Simulation summary

Ta (Im$\bar{3}$m, #229), sheared by +6.75% between the [110] and [001] axes
functional: GGA-PBEsol
electron-phonon coupling strength λ: 1.122
electron mean free path at 300 K: 3.159 nm
measured: unstrained Ta (Im-3m): electron–phonon coupling constant = 0.78 (inversion of superconducting tunnelling spectra)

ZrAuInSn (Pmmm, #47)
functional: r²SCAN
electron-phonon coupling strength λ: 0.558
electron mean free path at 300 K: 6.577 nm

MgRh$_2$Si (Fm$\bar{3}$m, #225)
functional: r²SCAN
electron-phonon coupling strength λ: 0.144
electron mean free path at 300 K: 39.11 nm

SrCdIn (C2/m)
functional: r²SCAN
electron-phonon coupling strength λ: 0.349
electron mean free path at 300 K: 8.093 nm

TiW$_2$CN$_2$ (Cm, #8)
functional: GGA-PBEsol
remark: doubtful
electron-phonon coupling strength λ: 0.074
electron mean free path at 300 K: 33.62 nm

L13 Pt$_3$Cu
functional: GGA-PBEsol
electron-phonon coupling strength λ: 0.258
electron mean free path at 300 K: 11.76 nm

ZnCuSi (F$\bar{4}$3m, #216), in the AuCuSi lattice
functional: GGA-PBEsol
electron-phonon coupling strength λ: 0.414
electron mean free path at 300 K: 11.82 nm

Ti3V (Cmcm)
functional: r²SCAN
remark: doubtful
electron-phonon coupling strength λ: 1.003
electron mean free path at 300 K: 1.202 nm

ZrVCu (Imma, #74)
functional: GGA-PBEsol
remark: doubtful
electron-phonon coupling strength λ: 1.803
electron mean free path at 300 K: 0.844 nm

TaNbMo$_6$ (Amm2, #38)
functional: r²SCAN
electron-phonon coupling strength λ: 0.256
electron mean free path at 300 K: 18.19 nm

LiRhAl2 (Fm-3m)
functional: r²SCAN
electron-phonon coupling strength λ: 0.408
electron mean free path at 300 K: 10.39 nm

Ca4Au (Pm-3m), on the lattice of Ca4Ni
functional: GGA-PBEsol
electron-phonon coupling strength λ: 0.146
electron mean free path at 300 K: 15.00 nm

HfGe (Cmcm, #63)
functional: r²SCAN
electron-phonon coupling strength λ: 0.330
electron mean free path at 300 K: 8.387 nm

MgAgPtZn (F-43m)
functional: r²SCAN
electron-phonon coupling strength λ: 0.360
electron mean free path at 300 K: 15.23 nm

TiP$_4$ (C2/m, #12), in the VP$_4$ lattice
functional: r²SCAN
electron-phonon coupling strength λ: 0.379
electron mean free path at 300 K: 8.950 nm

VMo (Pm$\bar{3}$m, #221)
functional: r²SCAN
electron-phonon coupling strength λ: 0.325
electron mean free path at 300 K: 11.32 nm

NbVN$_2$ (Imm2, #44), uniaxial [001] strain of +2.4%, laterally clamped
functional: GGA-PBEsol
remark: doubtful
electron-phonon coupling strength λ: 0.095
electron mean free path at 300 K: 18.27 nm

LaAgInGa$_2$ (Imm2, #44)
functional: r²SCAN
electron-phonon coupling strength λ: 0.293
electron mean free path at 300 K: 11.94 nm

Y$_2$Pt$_2$Ag (Immm, #71), in the Y$_2$Pt$_2$Cu lattice
functional: r²SCAN
electron-phonon coupling strength λ: 0.318
electron mean free path at 300 K: 7.367 nm

Ba$_3$Sr (Pmm2, #25)
functional: GGA-PBEsol
remark: doubtful
electron-phonon coupling strength λ: 0.341
electron mean free path at 300 K: 3.464 nm

Co2CuAl5 (Pm)
functional: r²SCAN
electron-phonon coupling strength λ: 0.204
electron mean free path at 300 K: 11.90 nm

TiCu$_2$Ga (Fm$\bar{3}$m, #225)
functional: r²SCAN
electron-phonon coupling strength λ: 0.322
electron mean free path at 300 K: 6.496 nm

RhCu$_7$ (Fm$\bar{3}$m, #225)
functional: r²SCAN
electron-phonon coupling strength λ: 0.147
electron mean free path at 300 K: 17.96 nm

RhP (Pnma, #62)
functional: r²SCAN
electron-phonon coupling strength λ: 0.655
electron mean free path at 300 K: 3.487 nm

ZrTi$_3$Au$_4$ (P4mm, #99)
functional: r²SCAN
remark: doubtful
electron-phonon coupling strength λ: 0.279

bcc W, +1.5% [110] uniaxial strain
functional: GGA-PBEsol
electron-phonon coupling strength λ: 0.301
electron mean free path at 300 K: 16.94 nm
measured: unstrained W (Im-3m): electron–phonon coupling constant = 0.28 (bulk value)

Mg$_2$Sc$_6$N (Fm$\bar{3}$m, #225)
functional: r²SCAN
remark: doubtful
electron-phonon coupling strength λ: 0.194
electron mean free path at 300 K: 6.162 nm

TaWMoSi$_6$ (Fmm2, #42)
functional: r²SCAN
electron-phonon coupling strength λ: 0.241
electron mean free path at 300 K: 11.36 nm

Nb$_2$WMo (C2/m, #12)
functional: r²SCAN
electron-phonon coupling strength λ: 0.318
electron mean free path at 300 K: 13.85 nm

Mo3Al2Si4 (C2)
functional: r²SCAN
electron-phonon coupling strength λ: 0.406
electron mean free path at 300 K: 4.887 nm

YAuZnIn (F-43m)
functional: r²SCAN
electron-phonon coupling strength λ: 0.459
electron mean free path at 300 K: 8.870 nm

RuPt$_2$ (Cmcm, #63)
functional: GGA-PBEsol
electron-phonon coupling strength λ: 0.613
electron mean free path at 300 K: 3.022 nm